DFT results

SevenNet-l3i5 (machine-learned potential) run on anti-CdI2-type Ti2O (#164), uniaxial [1-100] strain of -1% finished: volume = 12.3 Å³ per atom
vdW-DF3-opt1 run on SrTe (#194) finished: volume = 36.6 Å³ per atom
AM05 run on Ni5Pd (#155) finished: net moment = 0.60 μB per atom
DFT (PBEsol) run on Pb3O4 (#55), uniaxial [010] strain of +3% finished: lowest optical phonon at the zone centre (negative if imaginary) = 29.33 cm⁻¹, mean electronic relative permittivity = 6.835, long-wavelength refractive index (mean over directions) = 2.615 [observed: unstrained Pb3O4 (P42/mbc): refractive index = 2.42 (at 589 nm)]
r2SCAN+D3(BJ) run on BeMgCd2Se4 (#111) finished: volume = 24.5 Å³ per atom
DFT (PBEsol) run on PbSi3 (#12), at the lattice parameters of GeSi3 (remark: without LO-TO splitting) finished: top optical phonon = 593 cm⁻¹
PET-OMat-S (machine-learned potential) run on ordered Zr1.5Ti0.5ZnN (#6) finished: bulk modulus = 119 GPa
DFT-LDA run on Ca4SnPbTe6 (#12) (remark: doubtful: it includes the strain energy of another functional's geometry) finished: energy of mixing from Ca2SnTe3 and Ca2PbTe3 in the Immm structure = 0.010 meV/atom
r2SCAN meta-GGA run on ordered Sn0.5Ge2.5Pb (#160) finished: lowest optical phonon at the zone centre (negative if imaginary) = 19.65 cm⁻¹
PET-OMat-S (machine-learned potential) run on Ca2Bi3 (Immm) finished: bulk modulus = 38 GPa
r2SCAN meta-GGA run on TaRu5 (Amm2) finished: lattice constant a = 4.346 Å, lattice constant b = 8.241 Å, lattice constant c = 4.755 Å, density = 13.38 g/cm³, mean distance to the nearest neighbour = 2.681 Å, mean distance from Ta to its 12 nearest neighbours = 2.738 Å
DFT-LDA run on AgMnO2 (C2/m), -1% biaxial strain in the (100) plane (remark: not the ground state) finished: net moment = 0.98 μB per atom
HSE06 hybrid DFT run on MgO2 (#205) finished: theoretical band gap = 6.24 eV [observed: MgO2 (Pa-3): optical gap = 4.41 eV (nanostructure, UV-Vis absorption)]
r2SCAN meta-GGA run on LaSeO (I4/mmm) finished: density = 5.804 g/cm³, mean distance to the nearest neighbour = 2.388 Å, lattice constant a = 4.123 Å, lattice constant c = 15.74 Å, mean distance from the Se site to its first shell of neighbours = 2.366 Å
rev-vdW-DF2 run on TiV2Rh9 (#164) finished: density of states within about 0.4 eV of the Fermi level = 0.718 states/eV per atom
r2SCAN+D3(BJ) run on Mg3Cd3HfO8 (#12) (remark: doubtful: it includes the strain energy of another functional's geometry) finished: energy of mixing from Mg6HfO8 and Cd6HfO8 in the Fm-3m structure = 74.01 meV/atom
PET-OMAD-S (machine-learned potential) run on ordered Hf0.75Zr0.25Ge (#8) finished: shear modulus (Hill average) = 62.03 GPa, Young's modulus (Hill average) = 159.7 GPa, highest zone-centre vibration of the computed cell = 254.0 cm⁻¹, energy of mixing from ZrGe and HfGe in the Cmcm structure = -0.456 meV/atom, Poisson's ratio (Hill average) = 0.287, longitudinal speed of sound in a polycrystal = 4.432 km/s
MACE-MPA-0 (machine-learned potential) run on ordered In1.25Ga0.25Al0.5O3 (#1) finished: shear modulus (Hill average) = 68.71 GPa, Young's modulus (Hill average) = 180.1 GPa, highest zone-centre vibration of the computed cell = 653.8 cm⁻¹, energy of mixing from In3AlO6 and Ga3AlO6 in the R-3 structure = 13.48 meV/atom, Poisson's ratio (Hill average) = 0.310, longitudinal speed of sound in a polycrystal = 6.339 km/s
PET-MAD-S 1.6 (machine-learned potential) run on TiIrRh2 (#123) finished: highest zone-centre vibration of the computed cell = 255.8 cm⁻¹
PET-OMat-S (machine-learned potential) run on LaPdNiZn (#160) finished: volume = 19.6 Å³ per atom
EAM (force field) run on TaMoW8 (#2) finished: bulk modulus = 289 GPa
CHGNet 0.3.0 (machine-learned potential) run on Cu4Hg2SiGeS8 (Pm), +1% uniaxial strain along [100] finished: volume = 20.1 Å³ per atom
r2SCAN+D3(BJ) run on V4Te7Se (P3m1) finished: density = 6.543 g/cm³, mean distance to the nearest neighbour = 2.608 Å, lattice constant a = 7.367 Å, lattice constant c = 6.350 Å, mean distance from Te to its 3 nearest neighbours = 2.715 Å, mean distance from Se to its 3 nearest neighbours = 2.462 Å
PET-OMAD-S (machine-learned potential) run on SrCd3S4 (#123) (remark: without LO-TO splitting) finished: top optical phonon = 293 cm⁻¹
HSE06 hybrid DFT run on Zr4CdGa (#97), uniaxial [110] strain of -1% finished: volume = 21.4 Å³ per atom
DFT-LDA run on BaSr2O3 (#71) finished: hole mass (harmonic mean over directions) = 1.971 m_e
DFT (PBEsol) run on Na3RbAg2Bi2 (Pm) finished: lowest optical phonon at the zone centre (negative if imaginary) = 44.76 cm⁻¹
HSE06 hybrid DFT run on B5N3P2 (Imm2) finished: theoretical smallest direct gap = 0.971 eV, hole mass (harmonic mean over directions) = 0.354 m_e, median energy of the optical transitions = 8.742 eV
DFT-LDA run on ordered Sn0.25Si0.25Ge0.5 (#115) finished: volume = 24.4 Å³ per atom
r2SCAN meta-GGA run on CuGeF6 (P-1) (remark: without LO-TO splitting) finished: top optical phonon = 658 cm⁻¹
vdW-DF run on Sr2BiSbO6 (#148) finished: mean electron mass = 0.49 electron masses
DFT (PBEsol) run on Sc3Zr2TiCo6 (Cmmm) (remark: doubtful: two programs disagree under PBEsol) finished: net moment = 0.23 μB per atom